According to DFT (PBE), rock-salt caesium hydride has a V/N of 33.9 Å³ per atom. Experimentally, it has a volume of 32.40 Å³/atom (diffraction).
According to DFT (r2SCAN), a neutral Cd vacancy in MgCdSSe [Pmm2] (32-atom cell, from the pure elements) has an E_f of 4.16 eV.
At the DFT (PBEsol) level, AlTlPAs(11-20) [P3m1, no. 156] (film thickness 10.3 Å) shows a mean nearest-neighbor separation of 2.451 angstrom, a film thickness (nucleus to nucleus) of 9.122 angstrom and a shortest interatomic distance of 2.333 angstrom.
At the HSE03 level, Hg2SeTe(11-20) [R3m, no. 160] (film thickness 6.9 Å) shows an ionisation energy of 5.45 eV.
At the DFT (LDA) level, the (100) surface of GaAlAs2 [C2] (8.1 Å film) shows an ionisation energy of 5.24 eV.
At the MACE-MPA-0 (machine-learned potential) level, Al2InP2As [P3m1, no. 156] shows a Voigt–Reuss–Hill shear modulus of 32.46 GPa, an isotropic Young's modulus in the Voigt–Reuss–Hill (VRH) scheme of 85.59 GPa, a second-order elastic constant C11 of 135.9 GPa, a second-order elastic constant C12 of 55.63 GPa, a second-order elastic constant C13 of 44.21 GPa and a second-order elastic constant C33 of 146.6 GPa.
At the DFT (PBEsol) level, Co3Ti3SiGe2 [P-6, no. 174] shows a net spin moment of 0.00 μ_B/atom.
According to r2SCAN+D3(BJ)-ATM, B substituting for C in Na2CO3 [C2/m] (25% B) has a total spin magnetic moment of the cell of 1 μB and a maximum atom-resolved spin moment of 0.235 μB.
According to BLYP, L12 AlZr3(111) (film thickness 5.1 Å) has an electronic density of states near the Fermi level (within about 0.2 eV) of 1.904 states/eV per atom.
According to DFT (PBE), the neutral O vacancy (site 5 of 10) in NbAlLu4O10 [Cc, no. 9] (32 atoms/cell) has a computed largest energy gap near the Fermi level of 2.000 eV and a computed electronic gap between occupied and empty levels of 1.286 eV.
At the DFT (PBE) level, a neutral Hf vacancy in Hf2NP [R-3m] (28-atom cell) shows an electronic density of states near the Fermi level (within about 0.4 eV) of 0.282 states/eV per atom.
At the PBE+D3(BJ) level, a 2D form of ScLaTe3 [P3m1, no. 156] (1 ML) shows a directionally averaged hole effective mass (harmonic mean) of 0.579 m_e.
According to SevenNet-l3i5+D3(BJ) (machine-learned potential), Bi2Hg3S2Cl8 [C2/m, no. 12] has an enthalpy of formation of -0.85 eV/atom.
According to B3LYP, the neutral Sb vacancy in SbFeO3 [R3c, no. 161] (30 atoms/cell) has a computed largest energy gap near the Fermi level of 1.485 eV, a computed electronic gap between occupied and empty levels of 0.000 eV and a maximum atom-resolved spin moment of 4.090 μB.
According to hybrid DFT (HSE06), Mg3SSeTe(100) [Imm2, no. 44] (film thickness 4.3 Å) (remark: doubtful: the cells may differ in a second way, such as a distortion that only some of them made, so their differences needn't come from the stated change) has an ionisation energy of 6.05 eV.
At the HSE06@PBE level, HfSiC2(11-20) [P3m1, no. 156] (film thickness 5.0 Å) shows an electron affinity (EA) of 2.83 eV.
According to DFT (PBEsol), Ti3HfO8 [C222, no. 21] has an avg. distance from Hf to its 6 NNs of 2.047 angstrom.
According to MACE-MPA-0 (machine-learned potential), Sn2CuAu [Pnnm, no. 58] has a lowest Γ-point phonon frequency excluding acoustic modes (imaginary reported as negative) of 25.04 cm^-1.
At the r2SCAN+rVV10 level, a 2D form of Sn2AsBr [Pmn2_1, no. 31] (2L) shows an ionisation energy of 5.26 eV.
According to PBE+D3(BJ), α-arsenic has a second-order elastic constant C44 of 53.89 GPa. When it is measured, the C44 is 22.6 GPa (α-As).
According to DFT (PBEsol), wurtzite aluminium phosphide(11-20) (film thickness 5.8 Å) has an ionisation energy of 5.78 eV.
At the DFT (PBEsol) level, rock-salt gallium(III) nitride [Fm-3m, no. 225] shows a maximum phonon frequency at Γ (simulation cell) of 566.9 cm^-1.
According to DFT (PBEsol), CoMoSi(110) [F-43m, no. 216] (film thickness 9.8 Å) (remark: doubtful: it includes the strain energy of another functional's geometry) has a γ_surf of 2.15 J m-2.
According to DFT (PBE), NiCoRu(11-20) [P3m1, no. 156] (film thickness 6.5 Å) has a net spin moment of 0.85 μ_B/atom.
At the DFT (r2SCAN) level, P substituting for S (site 2 of 4) in Zn3BeS4 [P3m1, no. 156] (1 in every 16 substituted) shows a lattice parameter a of 3.710 angstrom, a c-axis lattice parameter of 12.30 angstrom, an average distance from the impurity site to the 4 nearest atoms of 2.243 angstrom and a ΔV_atom/V_atom of 0.090 %.
At the DFT (PBEsol) level, InScYN3(010) [Imm2, no. 44] (film thickness 9.4 Å) shows a γ_surf of 1.03 J m-2.
At the PBE+D3(BJ) level, Fe substituting for Mo (next to 4 S and 2 Se) in Mo2S3Se [P-1, no. 2] (1 in every 8 substituted) shows a total spin magnetic moment of the cell of 2.006 μB and a maximum atom-resolved spin moment of 1.731 μB.
At the DFT (PBEsol) level, the (100) surface of VMnSi4 [C2/m] (11.3 Å film) (remark: doubtful) shows an E_vac − EF of 4.98 eV.
According to DFT (r2SCAN), BiSbTe3 [C2/m, no. 12] has a lattice parameter a of 19.18 angstrom, a cell parameter along the b axis of 4.365 angstrom, a c-axis lattice parameter of 8.476 angstrom, a density of 6.730 g/cm³, a mean nearest-neighbor separation of 2.934 angstrom and a β angle of the conventional unit cell of 97.07 deg.
At the DFT (LDA) level, epsilon-FeSi-type nickel monosilicide(001) (film thickness 6.7 Å) (remark: doubtful: it includes the strain energy of another functional's geometry) shows a γ_surf of 1.21 J m-2.
At the SevenNet-l3i5 (machine-learned potential) level, SnPdAg2(010) [P2_1/m, no. 11] (film thickness 4.7 Å) shows a γ_surf of 0.63 J m-2.
At the DFT (LDA) level, CGeSi4(100) [Imm2, no. 44] (film thickness 7.2 Å) shows an electronic density of states near the Fermi level (within about 0.2 eV) of 0.266 states/eV per atom.